Task: estimate the r2SCAN, of the electrons alone, at long wavelengths result for Tl2Se3 (thallium(III) selenide) (C2/c, No. 15).
Answer: n_max − n_min 0.788 and refractive index 3.714

Task: estimate the r2SCAN, of the electrons alone, at long wavelengths result for K2PtTe2 (Immm, No. 71).
Answer: n_max − n_min 1.144 and refractive index 2.542

Task: estimate the HSE06, of the electrons alone, at long wavelengths result for CaZn2As2 (P-3m1, No. 164).
Answer: n_max − n_min 0.096 and refractive index 3.200

Task: estimate the r2SCAN, of the electrons alone, at long wavelengths result for LaBi3S6 (Pmc21, No. 26).
Answer: n_max − n_min 0.330 and refractive index 3.181

Task: estimate the r2SCAN, of the electrons alone, at long wavelengths result for NaSi2P3 (Cmc21).
Answer: n_max − n_min 0.213 and refractive index 3.000

Q: What does r2SCAN, of the electrons alone, at long wavelengths give for ordered K1.5Na0.5NiSe2 (Pmm2, No. 25)?
A: The n_max − n_min is 1.006 and the refractive index is 2.455.

Task: estimate the r2SCAN, of the electrons alone result for CsBaI3 (P4/nmm).
Answer: n_max − n_min 0.003 and refractive index 1.867

Q: What does r2SCAN, of the electrons alone give for elpasolite cesium sodium lanthanum bromide?
A: The n_max − n_min is 0.000 and the refractive index is 1.707.

Task: estimate the r2SCAN, of the electrons alone, at long wavelengths result for ordered SrHf0.5Zr0.5O3 (P21/c, No. 14).
Answer: n_max − n_min 0.010

Q: What does r2SCAN, of the electrons alone give for HgZrO3 (C2/m, No. 12)?
A: The n_max − n_min is 0.372 and the refractive index is 2.084.

Task: estimate the HSE06, of the electrons alone, at long wavelengths result for triclinic bismuth tantalate.
Answer: n_max − n_min 0.103 and refractive index 2.261

Q: What does r2SCAN, of the electrons alone, at long wavelengths give for BaZnO2 (barium zincate) (P3121, No. 152)?
A: The n_max − n_min is 0.012 and the refractive index is 1.971.

Q: What does r2SCAN, of the electrons alone, at long wavelengths give for CsTaF6 (cesium hexafluorotantalate) (R-3, No. 148)?
A: The n_max − n_min is 0.021 and the refractive index is 1.488.

Q: What does r2SCAN, of the electrons alone, at long wavelengths give for KBePO4 (potassium beryllium phosphate) (Pna21, No. 33)?
A: The n_max − n_min is 0.006 and the refractive index is 1.555.

In the lab, SiO2 (quartz, P3121) shows a size of the birefringence of 0.0088 (single crystal, at 1000 nm). In the lab, SiO2 (tridymite) shows a refractive index of 1.47 (average).
Task: estimate the r2SCAN, of the electrons alone, at long wavelengths result for SiO2 (silica) (Pmn21, No. 31).
Answer: n_max − n_min 0.010 and refractive index 1.464

In the lab, NaBiTi2O6 (alloy, R3c) shows a refractive index of 2.321 (film, transmission fringes).
Q: What does HSE06, of the electrons alone, at long wavelengths give for NaBiTi2O6 (R3)?
A: The n_max − n_min is 0.205 and the refractive index is 2.308.

Q: What does r2SCAN, of the electrons alone give for BiTeCl (bismuth tellurochloride) (P63mc, No. 186)?
A: The n_max − n_min is 0.837 and the refractive index is 2.856.

Task: estimate the r2SCAN, of the electrons alone, at long wavelengths result for Zn2PoO3Cl2 (P21/m, No. 11).
Answer: n_max − n_min 0.157 and refractive index 2.027

Task: estimate the r2SCAN, of the electrons alone, at long wavelengths result for GeIBr (Pnma).
Answer: n_max − n_min 0.297 and refractive index 2.607

Q: What does r2SCAN, of the electrons alone, at long wavelengths give for TlLu(SO4)2 (C2/m, No. 12)?
A: The n_max − n_min is 0.033 and the refractive index is 1.643.

Task: estimate the r2SCAN, of the electrons alone, at long wavelengths result for LaTe2O5Cl (Amm2).
Answer: n_max − n_min 0.080 and refractive index 2.132

Task: estimate the r2SCAN, of the electrons alone, at long wavelengths result for RbAu3Te2 (P-3m1, No. 164).
Answer: n_max − n_min 0.155 and refractive index 2.655

Q: What does HSE06, of the electrons alone, at long wavelengths give for TlTaF6 (R-3)?
A: The n_max − n_min is 0.012 and the refractive index is 1.495.

Task: estimate the r2SCAN, of the electrons alone, at long wavelengths result for TlCl3 (thallium(III) chloride) (C2/m, No. 12).
Answer: n_max − n_min 0.167 and refractive index 1.933

Task: estimate the r2SCAN, of the electrons alone, at long wavelengths result for LiLaS2 (R-3m, No. 166).
Answer: n_max − n_min 0.174 and refractive index 2.324

Q: What does r2SCAN, of the electrons alone, at long wavelengths give for anti-K2NiF4-type K4OBr2?
A: The n_max − n_min is 0.015 and the refractive index is 1.600.

Q: What does r2SCAN, of the electrons alone, at long wavelengths give for RbGeI3 (rubidium germanium iodide) (Cc, No. 9)?
A: The n_max − n_min is 0.273 and the refractive index is 2.255.

Q: What does r2SCAN, of the electrons alone, at long wavelengths give for Sn2SiS4 (P21, No. 4)?
A: The n_max − n_min is 0.233 and the refractive index is 2.735.

Q: What does r2SCAN, of the electrons alone, at long wavelengths give for MgSiF6 (Imma)?
A: The n_max − n_min is 0.021 and the refractive index is 1.286.

Measurements on PbCl2 (Pnma) find a refractive index of 2.217 (cotunnite, at 589 nm).
Q: What does r2SCAN, of the electrons alone give for orthorhombic lead chloride?
A: The n_max − n_min is 0.058 and the refractive index is 2.172.

Q: What does r2SCAN, of the electrons alone give for RbNaZnTe2 (C2/c)?
A: The n_max − n_min is 0.170 and the refractive index is 2.180.

Task: estimate the r2SCAN, of the electrons alone, at long wavelengths result for Na4Si5O12 (Ima2, No. 46).
Answer: n_max − n_min 0.008 and refractive index 1.504